WSSe, sheet, +1.5% uniaxial strain along a shortest lattice vector, other dimensions held by r²SCAN -> calculated energy gap 1.86 eV
GeBiSb₃Te₇ (space group P3m1), uniaxially strained by -2.4% along [11̄00] by PBE0@PBE (remark: doubtful: the step to a band edge, which was taken from another method's bands, may not hold here) -> calculated energy gap 0.73 eV
ZrSnP2Cl2, sheet, on the lattice of ZrTiP2Cl2 by HSE06 -> calculated energy gap 0.00 eV
ZrSSe (space group P2/m) by r2SCAN+D3(BJ) -> calculated energy gap 0.74 eV [lab value: ZrSSe (alloy, P-3m1): band gap = 1.32 eV (optical absorption)]
CdHg₄ZnSe₆ (space group Cm) by r²SCAN -> calculated energy gap 0.00 eV
In₅GaP₆ (space group P3m1), uniaxially strained by +1.5% along [0001] by SCAN -> calculated energy gap 0.79 eV
Li₂BiAsF₁₂ (space group P1̄) by r2SCAN+SOC -> calculated energy gap 3.43 eV
MgY₂NiAg (space group Cmmm), under biaxial strain of +4.5% in the (100) plane by r²SCAN -> calculated energy gap 0.00 eV
CdI2-type zirconium diselenide by HSE06 -> calculated energy gap 0.84 eV [lab value: optical gap = 1.2 eV (C6 (CdI2 type), 298 K)]
InAlAsSb (space group Pmm2), under biaxial strain of -1.5% in the (100) plane by PBE+D4 -> calculated energy gap 0.22 eV
MoWS₃Se (space group P3m1) by PBEsol -> calculated energy gap 0.71 eV
face-centered cubic cobalt, uniaxially strained by +0.5% along [111] by LDA -> calculated energy gap 0.00 eV [lab value: unstrained Co (A1, Fm-3m): band gap = 0 eV (metallic, no gap)]
Ni₄Hg₃Sn₃ (space group P2/m), under biaxial strain of +0.75% in the (001) plane by PBE -> calculated energy gap 0.00 eV
Zn₂SSe (space group P4̄m2), P4̄m2 ordered phase, 33% dissimilar pairs by HSE06@PBE -> calculated energy gap 2.73 eV
Pb₄S₃Se (space group R3̄m), uniaxially strained by -1.6% along [0001] by PBE0 -> calculated energy gap 1.33 eV
TiWO₅ (space group Pm), under an applied pressure of 2.5 GPa by PBE -> calculated energy gap 1.34 eV
Ru₄Ge₃Si (space group R3), under biaxial strain of -0.5% in the (0001) plane by rev-vdW-DF2 (remark: doubtful: the gap is so narrow that the bands may be crossed or inverted) -> calculated energy gap 0.13 eV
CuVP₂S₆ (space group C2) by rev-vdW-DF2 -> calculated energy gap 0.00 eV
KCaCO3F (space group P-6m2) by HSE06 -> calculated energy gap 6.06 eV
MnNiCl₄ (space group Cmmm), applied [001]–[010] shear of +2.25% by HSE06 -> calculated energy gap 2.82 eV
CsLiTa₂O₆ (space group Pmm2) by GW (G₀W₀@PBE) -> calculated energy gap 4.81 eV
ScB4N5 (space group R3m), on the lattice of AlB4N5 by PBE -> calculated energy gap 1.91 eV
L10 PdFe (space group P4/mmm), antiferromagnetic order between adjacent (110) planes by PBE -> calculated energy gap 0.00 eV
cubic perovskite lanthanum aluminate, under biaxial strain of +2% in the (111) plane by PBEsol -> calculated energy gap 3.32 eV [lab value: unstrained LaAlO3 (rhombohedral perovskite, R-3c): band gap = 5.5 eV (single crystal, 300 K, VUV optical absorption)]
diphosphorus triselenide (space group P2₁/c), +2.4% axial strain along [100] at fixed cross-section by PBE+D3(BJ) -> calculated energy gap 0.75 eV
InScPI (space group P4mm) by optB88-vdW -> calculated energy gap 0.00 eV
zinc-blende ZnS (space group F-43m), +0.5% biaxial strain in the (111) plane by MS2 -> calculated energy gap 2.44 eV [lab value: unstrained ZnS (β, F-43m): band gap = 3.6 eV (0 K)]
SnSi₂ (space group P3m1), cell parameters taken from GeSi₂ by LDA -> calculated energy gap 0.00 eV
Sn4Ge2Se3Te3 (space group P3m1), +6.75% shear strain between [0001] and [11-20] by PBEsol (remark: doubtful: the gap is so narrow that the bands may be crossed or inverted) -> calculated energy gap 0.07 eV
Ta₄Si₃ (space group R3m) by r²SCAN -> calculated energy gap 0.00 eV
Ba2YTaF12 (space group C222) by LDA -> calculated energy gap 4.69 eV
Hf₃ZrO₈ (space group Amm2) by GW (G₀W₀@PBEsol) -> calculated energy gap 6.04 eV